DD-RSH-CAM predicts that C3H20N4O10 (space group Fmm2) (at 3 GPa) has a calculated smallest direct gap of 10.16 eV.
evGW0@r²SCAN gives GeBr3 (space group R-3) (on the lattice of GeI3) a calculated smallest direct gap of 6.080 eV.
r2SCAN meta-GGA predicts that AuNbN2 (space group R-3m) has a calculated smallest direct gap of 0.367 eV.
HSE06 hybrid DFT gives monoclinic Sn$_2$CdO$_2$I$_2$ (space group C2/m, No. 12) (keeping the CdSn$_2$O$_2$Br$_2$ lattice) a calculated smallest direct gap of 2.262 eV.
HSE06 hybrid DFT predicts that rhombohedral K$_6$SrF$_8$ (space group R$\bar{3}$, No. 148) has a calculated smallest direct gap of 7.514 eV.
HSE06 hybrid DFT gives Ba2Cu2Cd2Te5 (space group P1) (at 1.5 GPa) a calculated smallest direct gap of 1.815 eV and a hole mass (harmonic mean over directions) of 0.369 m_e.
HSE06 hybrid DFT gives In4P3Bi (space group I-42m) a calculated smallest direct gap of 0.481 eV.
HSE06 hybrid DFT predicts that cubic BiIrSe (space group P2$_1$3, No. 198) (under uniaxial strain of -0.8% in the [111] direction) has a calculated smallest direct gap of 1.643 eV, an energy relative to the unstrained cell of 0.813 meV/atom and a uniaxial stress, positive in tension of -1.484 GPa.
HSE06 hybrid DFT predicts that monoclinic B$_6$As$_5$Sb (space group Cm, No. 8) ((001) in-plane biaxial strain of +1%) has a calculated smallest direct gap of 1.712 eV, an energy relative to the unstrained cell of 2.752 meV/atom and a mean in-plane stress, positive in tension of 3.095 GPa.
HSEsol predicts that TlBiF6 (space group R-3) has a calculated smallest direct gap of 3.005 eV.
HSE06 hybrid DFT predicts that monoclinic Ta$_2$YLaO$_8$ (space group P2, No. 3) (shear strain of +1.2% between the [010] and [001] directions) has a calculated smallest direct gap of 5.832 eV, an energy relative to the unstrained cell of 0.352 meV/atom and a shear stress of 0.737 GPa.
r2SCAN meta-GGA predicts that orthorhombic TeO$_2$ (tellurium(IV) oxide) (space group Ima2, No. 46) has a calculated smallest direct gap of 3.271 eV. Experiment gives TeO2 (alpha-TeO2 (paratellurite), P41212) a smallest direct gap of 3.79 eV (powder, diffuse reflectance spectroscopy).